r2SCAN run on As1 Pt1 Sb1 (P21/c, #14) finished: V/N = 21 Å3/atom
PBEsol run on hafnium niobium molybdenum carbide (HfNb2MoC4) (C2/m, #12) finished: V/N = 11 Å3/atom
EAM (force field) run on Ta4WMo5 (P4/mmm) finished: V/N = 17 Å3/atom
HSE06 run on ordered GaP0.2Sb0.8 (Imm2, #44) finished: V/N = 27 Å3/atom
r2SCAN run on Pd-Ag-Bi compound Pd6AgBi (P4/mmm, #123) finished: V/N = 16 Å3/atom
r2SCAN run on Ba2CdAsP (Ima2) finished: V/N = 32 Å3/atom
r2SCAN run on As2 At3 P1 Sr6 (C2/m, #12) finished: V/N = 37 Å3/atom
PBEsol run on LuNiIn2 (Cmcm) finished: V/N = 19 Å3/atom
MACE-MPA-0 (machine-learned potential) run on ordered K2AgAuSe0.5S1.5 (Imm2, #44) finished: V/N = 27 Å3/atom
r2SCAN run on RbUO3 (Pm-3m) finished: V/N = 16 Å3/atom [lab value: volume 16.15 Å³/atom (diffraction)]
GAM run on Ba2 Bi1 N1 Sr1 (P4/mmm, #123) finished: V/N = 35 Å3/atom
PET-OMat-S (machine-learned potential) run on Dy-Ti-In-Ga compound DyTi2In3Ga (Fmm2, #42) finished: V/N = 21 Å3/atom
PET-OMat-S (machine-learned potential) run on C2 Si3 (Imm2, #44) finished: V/N = 12 Å3/atom
r²SCAN+D3(BJ) run on ordered Zr0.5Ti0.5SeS (P2/m, #10) finished: V/N = 22 Å3/atom
LDA run on Pd2ZnIn (Fm-3m) finished: V/N = 15 Å3/atom
r2SCAN run on ordered W0.5Mo0.5Si0.5Ge1.5 (Amm2, #38) finished: V/N = 15 Å3/atom
PBEsol run on AgAuInBSe4 (I-4) finished: V/N = 23 Å3/atom
PBEsol run on chalcopyrite-type ZnGeP2 finished: V/N = 20 Å3/atom [lab value: volume 20.05 Å³/atom (diffraction)]
MACE-MPA-0 (machine-learned potential) run on magnesium yttrium copper germanide (Mg2YCu2Ge2) (R-3m, #166) finished: V/N = 18 Å3/atom
MACE-MPA-0 (machine-learned potential) run on Mo-Mn-Ga compound MoMn2Ga (Fm-3m, #225) finished: V/N = 13 Å3/atom
r2SCAN run on tantalum rhodium germanide (TaRhGe) (Pnma, #62) finished: V/N = 15 Å3/atom
r2SCAN run on magnesium tantalum nitride (Mg2TaN3) (C2/m, #12) finished: V/N = 10 Å3/atom
PBEsol run on ordered ZrSe0.25S0.75 (I4mm, #107) finished: V/N = 18 Å3/atom
PBEsol run on Ti-Ir-Au compound TiIrAu (C2/m, #12) finished: V/N = 15 Å3/atom